Calculated properties

Compound & Space group & Case & Theory & Remark & Result & expt. \\
\hline
tetragonal Zr$_{2}$In & I4/mmm & - & HSE06 hybrid DFT & - & density of electronic states g(E) within roughly 0.2 eV on either side of the Fermi level 0.818 states/eV per atom; Fermi velocity averaged over the Fermi surface 4.224 10⁵ m/s & - \\
In5GaAs4Sb2 & C222 & - & WC & - & calculated energy band gap 0.00 eV & - \\
wurtzite cadmium sulfide & P6$_{3}$mc & uniaxial [0001] strain of +2% & MACE-MPA-0 (machine-learned potential) & - & strain energy E$_{s}$ 2.194 meV atom⁻¹; uniaxial stress σ (positive in tension) 1.359 GPa & - \\
monoclinic CaAuO$_{2}$ & C2/m & - & PET-OMAD-S (machine-learned potential) & - & K$_{0}$ 102 GPa & - \\
orthorhombic ordered Ti$_{0.75}$Hf$_{0.25}$ & Amm2 & in the Ti$_{3}$Nb lattice & r2SCAN meta-GGA & - & density of electronic states g(E) within roughly 0.2 eV on either side of the Fermi level 1.095 states/eV per atom; Fermi velocity averaged over the Fermi surface 2.717 10⁵ m/s; unscreened plasma energy averaged over polarisation directions 3.875 eV; ρ × λ (directional average) 10.79 10⁻¹⁶ Ω m² & - \\
rhombohedral ordered Cd$_{0.75}$Zn$_{0.25}$O & R3m & - & r²SCAN+D4 & doubtful: it includes the strain energy of another functional's geometry & formation energy -1.27 eV/atom & - \\
Ta3Cr & P4/mmm & -2% biaxial strain in the (100) plane & MS1 & - & volume per atom 15.8 Å3/atom & - \\
V2MoFe & Fm-3m & - & PBEsol+DMFT & - & largest screened d-shell local moment in the paramagnetic phase 0.198 μB; maximum short-time (τ = 0) d-shell moment 1.831 μB; quasiparticle mass enhancement 1/Z 1.235 & - \\
cubic magnesium silicide & - & external pressure of 3 GPa & HSE12s & - & calculated smallest direct gap 2.690 eV & Mg2Si (fluorite, Fm-3m) at ambient pressure: smallest direct gap = 2.1 eV (Γ15 to Γ1 transition, from optical spectra) \\
hexagonal ZrVP & P$\bar{6}$2m & - & MACE-MPA-0 (machine-learned potential) & - & volume per atom 15.3 Å3/atom & ZrVP (Pnma): volume = 15.39 Å³/atom (diffraction) \\
rhombohedral Ca$_{2}$AlTaO$_{6}$ & R$\bar{3}$ & - & r²SCAN+D3(BJ)-ATM & - & formation energy -3.40 eV/atom & - \\
NaLiSO4 & I-4 & - & MACE-MPA-0 (machine-learned potential) & - & K$_{0}$ 37 GPa & - \\
Sr2PtAl & R3m & -2% uniaxial strain along [11-20] & MACE-MPA-0 (machine-learned potential) & without LO-TO splitting & highest-frequency Γ mode without LO–TO splitting 277 cm^-1 & - \\
AgAu2InSb2 & P-4m2 & - & AM05 & - & volume per atom 23.2 Å3/atom & - \\
hexagonal RhPd & P$\bar{6}$m2 & - & DFT (PBEsol) & - & volume per atom 14.1 Å3/atom & - \\
tetragonal ScTi$_{2}$Co$_{3}$ & P4/mmm & - & r2SCAN meta-GGA & - & volume per atom 13.6 Å3/atom & - \\